Calculated properties

monoclinic Gd2Mo2C2N (space group C2/m, #12) was studied in DFT (r2SCAN), where its mean atomic volume equals 15 A^3/atom.
Within DFT (r2SCAN), CaMgSn (space group Pnma) is found to have a mean atomic volume of 27 A^3/atom. Experimentally, CaMgSn (Pnma) has a volume of 26.68 Å³/atom (diffraction).
Within strained cells' stresses (r2SCAN), La2O2Te (space group I4/mmm) (temperature: 300, bands: hse06, carriers: holes, doping: 19) is found to have a longitudinal elastic stiffness given to AMSET of 119 GPa.
triclinic KGa2I3Br4 (space group P-1, #2) was studied in the static χ⁽²⁾, static, by perturbation theory, where its static SHG coefficient d for parallel polarizations in the optimal direction equals 0.00 pm/V and its static Kurtz–Perry coefficient dKP equals 0.00 pm/V.
Within r2SCAN+rVV10, averaged at 300 K, GeIrSe (space group P21/c) is found to have an average effective mass of holes of 0.63 m₀.
rhombohedral lithium silicide Li5Si2 (space group R-3m, #166) was studied in DFT (r2SCAN), where its logarithmic average phonon frequency ω_log in r2SCAN equals 25.4 meV and its electron–phonon coupling constant times mean square phonon energy in r2SCAN equals 265 meV².
rhombohedral KAsF6 (space group R-3, #148) was studied in r2SCAN+rVV10, where its calculated density equals 3.27 g/cc, its energy relative to competing phases equals 26 meV per atom and its cohesive energy equals 3.82 eV atom⁻¹.
Within HSE06, of the electrons alone, at long wavelengths, rhombohedral lithium copper tantalum oxide LiCuTa2O6 (space group R3, #146) is found to have a n_max − n_min of 0.015 and an index of refraction of 2.240.
Tl4BSe3Cl (space group R3m) was studied in DD-r2SCANH with spin-orbit coupling, where its DD-r²SCANH direct–fundamental gap difference Eg,dir − Eg equals 0.37 eV.
Within DFT (r2SCAN), ZnSO4 (space group Pnma) is found to have a magnetic moment per atom of 0.0 μ_B/atom.
triclinic rhodium iodide RhI3 (space group P-1, #2) was studied in r2SCAN+rVV10, where its maximum eigenvalue of the hole effective-mass tensor equals 9.10 m₀, its energy separation between the highest and second-highest valence bands at the VBM k-point equals 0.08 eV, its minimum CB to CB+1 separation ΔE_min around the CBM equals 0.11 eV, its minimum VB1–VB2 splitting over states near the VBM equals 0.01 eV, its electron effective mass along the lightest in-plane direction equals 0.43 m₀ and its conduction-band effective mass ratio in the layer plane (heaviest to lightest direction) equals 9.7.
monoclinic K2BeSi4O10 (space group P21/c, #14) was studied in hybrid DFT (HSE06), where its theoretical smallest direct band-gap energy Eg,dir equals 6.58 eV.
Within r2SCAN+rVV10, hexagonal lithium zinc silicide Li2ZnSi (space group P63/mmc, #194) is found to have a heat of formation of -0.3 eV atom⁻¹.
rhombohedral Sc2B3H (space group R-3m, #166) was studied in DFT-PBEsol, where its intrinsic (phonon-limited) resistivity along the easy transport direction at 300 K equals 11.16 micro-ohm cm, its resistivity anisotropy ρ_max/ρ_min equals 1.34, its phonon contribution to the electrical resistivity at 77 K (Ziman formula) equals 0.46 micro-ohm cm, its phonon-limited TCR at 300 K equals 0.532 % per K, its electron mean free time in the Drude model at 300 K equals 19.5 fs and its DFT-PBEsol intraband plasma frequency equals 4.54 eV.
Within DFT (r2SCAN), tetragonal La2MgNi2 intermetallic (space group P4/mbm, #127) is found to have a theoretical Eg of 0.0 eV.
Within DFT-PBEsol, cubic Rh2CoGa intermetallic (space group Fm-3m, #225) is found to have an intrinsic (phonon-limited) resistivity along the easy transport direction at 300 K of 6.33 micro-ohm cm, a mean current spin polarization ⟨P⟩ (e-ph scattering only) of 95 %, a magnitude of the average transport spin polarization (electron–phonon scattering only) of 95 % and a maximum spin polarization of the phonon-limited current over all directions of 95 %.